When S incorporated on the O sublattice (SO) (next to 1 Ir) in Ba2IrO4 (#139) (1 out of 20) is calculated with r²SCAN, the substitution energy E_sub is 2.06 eV.
We ran HSE06 on a (10-10) slab of YCuIn (#189) (slab thickness = 19.3 Å) and found that its work function Φ is 3.35 eV.
We ran HSE06 on a (11-20) slab of In2AlNAs2 (#156) (slab thickness = 3.9 Å) and found that its CBM depth below vacuum is 3.47 eV.
We ran MS-PBEl on MgNi2Ga (#123) and found that its density of electronic states g(E) within roughly 0.2 eV on either side of the Fermi level is 0.568 states/eV per atom and its average Fermi velocity is 4.789 10⁵ m/s.
When Zn incorporated on the Nb sublattice (ZnNb) in Li3NbO4 (lithium orthoniobate) (#217) (1 out of 4) is calculated with optPBE-vdW, the substitution energy E_sub is 10.68 eV.
We ran rMS-RPBEl on a (100) slab of Nb2W3Mo6 (#12) (slab thickness = 14.2 Å) and found that its work function Φ is 3.77 eV.
We ran r²SCAN on Pb substituting for Ir in NbIr3 (Pm-3m) (1 in 24) and found that its density of electronic states g(E) within roughly 0.4 eV on either side of the Fermi level is 0.390 states/eV per atom.
When the (001) surface of YGaF6 (Fm-3m) (16.2 Å film) is calculated with SevenNet-l3i5 (machine-learned potential), the surface formation energy is 0.64 J/m².
When vanadium incorporated on the Ti sublattice in L12 titanium trialuminide (1 out of 8) is calculated with r²SCAN, the substitution energy E_sub is 0.98 eV.
We ran r²SCAN on a (100) slab of Ba2InO3Cl (#129) (slab thickness = 6.3 Å) and found that its ionization energy is 4.59 eV.
We ran TM on the (010) surface of Ge2Bi2Se5 (Cm) (8.6 Å film) and found that its calculated energy band gap is 0.40 eV.
When LaSO (#64) is calculated with CHGNet 0.3.0 (machine-learned potential), the average volume per atom is 19.6 Å³/atom. Experimentally, LaSO (Cmce) has a volume of 19.43 Å³/atom (diffraction).